[HSE06] orthorhombic ordered Mg₀.₇₅Cd₀.₂₅O (Pmn2₁): calculated lowest direct bandgap = 3.84 eV
[r2SCANh] trigonal GaGeO₃ (P3̄1m): calculated lowest direct bandgap = 4.03 eV, calculated energy gap including spin-orbit interaction = 3.92 eV, mass per unit volume = 5.13 g/cm3, energy above the lowest-energy combination of other phases = 46 meV per atom
[HSE06] Sc3MoN4 (P-1): calculated lowest direct bandgap = 0.52 eV, mass per unit volume = 5.52 g/cm3, energy above the lowest-energy combination of other phases = -15 meV per atom
[r2SCANh] tetragonal CaMg₃SiN₄ (I4₁/a): calculated lowest direct bandgap = 3.99 eV, mass per unit volume = 3.03 g/cm3, energy above the lowest-energy combination of other phases = -32 meV per atom
[HSE06] orthorhombic Ag₂SnCl₆ (silver tin chloride) (Pnnm): calculated lowest direct bandgap = 2.85 eV, mass per unit volume = 3.70 g/cm3, energy above the lowest-energy combination of other phases = 9 meV per atom
[HSE06] orthorhombic ordered Ga₀.₂Al₀.₈Sb (Imm2): calculated lowest direct bandgap = 1.81 eV, mass per unit volume = 4.46 g/cm3, energy above the lowest-energy combination of other phases = 2 meV per atom [observed: Ga0.2Al0.8Sb (alloy, F-43m): band gap = 1.49 eV (300 K, cast ingot, p-type 8.6e17 to 2.8e18 cm-3, optical)]
[r2SCANh] rhombohedral MnZrO₃ (manganese zirconium oxide) (R3c): calculated lowest direct bandgap = 4.17 eV, calculated energy gap including spin-orbit interaction = 4.13 eV, mass per unit volume = 5.34 g/cm3, energy above the lowest-energy combination of other phases = 32 meV per atom
[HSE06] tetragonal BaCu₂O₂ (barium copper oxide) (I4₁/amd): calculated lowest direct bandgap = 2.60 eV
[HSE06] 1T-ZrSe₂ (P3̄m1): calculated lowest direct bandgap = 1.86 eV [observed: smallest direct gap = 1.61 eV]
[HSE06] monoclinic Rb₂TeO₄ (P2₁/c): calculated lowest direct bandgap = 4.03 eV
[HSE06] CuCdAuSiTe4 (I-4): calculated lowest direct bandgap = 0.91 eV, calculated energy gap including spin-orbit interaction = 0.68 eV
[HSE06+D3] CdS (P6222): calculated lowest direct bandgap = 2.12 eV, mass per unit volume = 5.55 g/cm3, energy above the lowest-energy combination of other phases = 72 meV per atom [observed: CdS (hexagonal, P63mc): density = 4.82 g/cm³ (298 K); CdS (wurtzite, P63mc): band gap = 2.42 eV (at Γ)]